Ac3SnSe2 [P-3m1]; r²SCAN+rVV10; total magnetic moment per atom: 0.00 μB per atom
α-Sr2VO4 [I4/mmm]; r2SCAN; shear modulus G: 79 GPa; tensile modulus: 201 GPa
TaTc [Pm-3m], (100) surface; r2SCAN; surface energy γ: 3.39 J m-2
gamma-FeLiO2 [I41/amd]; r²SCAN+U; largest atomic magnetic moment: 3.96 μB; Js: 0.00 T; magnetic energy difference ΔE = E_other − EFM (lowest-energy other order): -176 meV per magnetic atom; vs experiment: ordered moment 4.5 μB (tetragonal, for Fe, 77 K)
Th2Se3 [Pnma]; G0W0@r²SCAN; G0W0 electron lifetime at 2 eV: 2.7 fs; inelastic mean free path of electrons at 2 eV from one-shot GW: 0.1 nm; inelastic mean free path of electrons at 5 eV from one-shot GW: 0.3 nm; τh at 2 eV (G₀W₀): 4.2 fs; hole λ_inel (2 eV, G₀W₀): 1.21 nm
In2AuLa [I4/mmm]; r2SCAN; D_calc: 9.18 g cm⁻³; E_compound − E_competing phases: 59 meV/atom; energy of cohesion: 3.70 eV atom⁻¹; electronic density of states at the Fermi level N(EF): 0.48 per eV per atom
Sc3Rh2Ga9 [Immm]; PBEsol; ρ(300 K): 42.7 μΩ cm
TaSbO4 [I41/amd]; r²SCAN+rVV10; cell volume per atom: 14.8 A^3/atom; vs experiment: TaSbO4 (Pnna): volume 13.37 Å³/atom (diffraction)
Sn4As3 [R-3m]; r2SCAN; electrical resistivity of a square nanowire 8 nm wide at 300 K (r2SCAN): 35.2 μΩ cm
(10-10)-oriented AlPtTh surface [P-62m]; r2SCAN; surface energy γ: 1.57 J m-2
ScHf2N2 [Immm]; the Boltzmann equation for a metal (on r²SCAN's electron-phonon coupling, with PBEsol's spin-orbit correction); electron MFP at 300 K: 4.4 nm; electron-phonon resistivity ρe-ph at T = 300 K: 36.54 μΩ cm; ρ(300 K) for 8 nm × 8 nm wire (r2SCAN, SOC-corrected where applicable): 36.6 μΩ cm; Drude relaxation time at 300 K (r2SCAN, with any spin-orbit correction): 7.3 fs; ratio of worst-direction to best-direction resistivity in r2SCAN, after any SOC correction: 1.81; lowest principal value of ρe-ph at 300 K from r2SCAN with any correction for spin-orbit interaction: 26.98 μΩ cm
Na2Ga2GeS6 [Fdd2]; HSE06; computed bandgap: 3.90 eV; vs experiment: band gap 3.1 eV (orthorhombic)
tetragonal TaNaO3 [P4/mbm]; a fit to the RPA's screening (on r²SCAN's bands); reciprocal screening length: 1.35 Å⁻¹
Na3BS3 [C2/c]; r2SCAN; cell volume per atom: 20.5 A^3/atom; vs experiment: volume 20.90 Å³/atom (diffraction)
GaY3S6 [R3]; AMSET without the carriers' screening of phonons (r²SCAN's bands fitted to HSE06's, with spin-orbit coupling); ratio of POP to total scattering rate for electrons in the pristine crystal at T = 600 K: 97 %; AMSET peak σS² along the most favourable axis divided by σS² along the least favourable axis at equal n-type doping and 600 K: 1.9; peak n-type thermoelectric power factor S²σ at 600 K along the most favorable axis, from AMSET: 7.0 μW/(cm K²); electron conductivity σn at 600 K (10¹⁹ electrons/cm³, AMSET): 5 S/cm; μn from AMSET at 600 K and 10¹⁹ electrons/cm³: 3 cm² V⁻¹ s⁻¹
Cd15Mg2K2 [R-3m]; phonons alone in r²SCAN, at 300 K; electron λ_mfp (300 K, r2SCAN, any SOC correction applied): 5.5 nm; electron-phonon resistivity ρe-ph at T = 300 K: 35.06 μΩ cm
TiCrAs2 [Pmma], (001) surface; r2SCAN; surface energy γ: 1.13 J m-2
BaCr2O4 [Pmmn]; HSE06, on the structure from r²SCAN+U, of the electrons alone, at long wavelengths; HSE06 refractive index: 2.015; HSE06-calculated refractive-index anisotropy Δn: 0.111
CeHf3O8 [P1]; r2SCAN; shear modulus G: 97 GPa; tensile modulus: 251 GPa
HfNi2Si2 [I4/mmm]; r2SCAN; cell volume per atom: 13.3 A^3/atom
Sc5RbTe8 [C2/m]; r²SCAN+rVV10; total magnetic moment per atom: 0.00 μB per atom
(101)-oriented VTi4Ge3 surface [I4/mcm]; r2SCAN; surface energy γ: 1.88 J m-2
Al2CS [I-42d]; r2SCAN; D_calc: 2.67 g cm⁻³; E_compound − E_competing phases: -23 meV/atom; energy of cohesion: 5.16 eV atom⁻¹
A-site-ordered perovskite Mn4Cu3YO12; r²SCAN+U; cell volume per atom: 9.6 A^3/atom; vs experiment: volume 9.54 Å³/atom (diffraction)
(112)-oriented NiCoSi4 surface [P4/mmm], no spin; r2SCAN; workfunction: 5.04 eV
chalcopyrite AlAgSe2; G0W0@r²SCAN; electron Fermi-surface complexity factor from one-shot GW: 1; G₀W₀ conduction-band effective mass in the light-mass direction: 0.16 m₀; maximum eigenvalue of the G0W0 electron effective mass tensor: 0.17 m₀; assured electron complexity factor (G0W0): 1; assured electron DOS mass mde from one-shot GW: 0.16 m₀
AuPd7As2 [I4/mmm]; r2SCAN; cell volume per atom: 16.2 A^3/atom
Ta2BS [P63/mmc]; r2SCAN; bulk modulus B0: 201 GPa
SbAs [R3m]; the Boltzmann equation for a metal (on r²SCAN's electron-phonon coupling, with PBEsol's spin-orbit correction); electron λ_mfp (300 K, r2SCAN, any SOC correction applied): 21.1 nm; resistivity due to phonon scattering at 300 K, calculated with the r2SCAN functional and any correction for spin-orbit interaction: 44.00 μΩ cm; ρ(300 K) for 8 nm × 8 nm wire (r2SCAN, SOC-corrected where applicable): 117.5 μΩ cm; Drude relaxation time at 300 K (r2SCAN, with any spin-orbit correction): 28.6 fs; resistivity anisotropy ρ_max/ρ_min: 1.09; intrinsic (phonon-limited) resistivity along the easy transport direction at 300 K: 41.46 μΩ cm
ZnLi2Se2 [P3m1]; r2SCAN; Fröhlich polaron coupling constant αe of conduction-band electrons: 0.885; large electron polaron binding energy: 30.8 meV; effective mass of the large electron polaron: 0.199 m₀; Fröhlich αh: 1.92; large hole polaron binding energy: 67.1 meV; average energy of the polar LO modes: 34 meV
Zn3Mg2SeS4 [I-4m2]; r²SCAN+rVV10; cell volume per atom: 21.2 A^3/atom
Mg3Te2Se [Cc]; r²SCAN+rVV10; total magnetic moment per atom: 0.00 μB per atom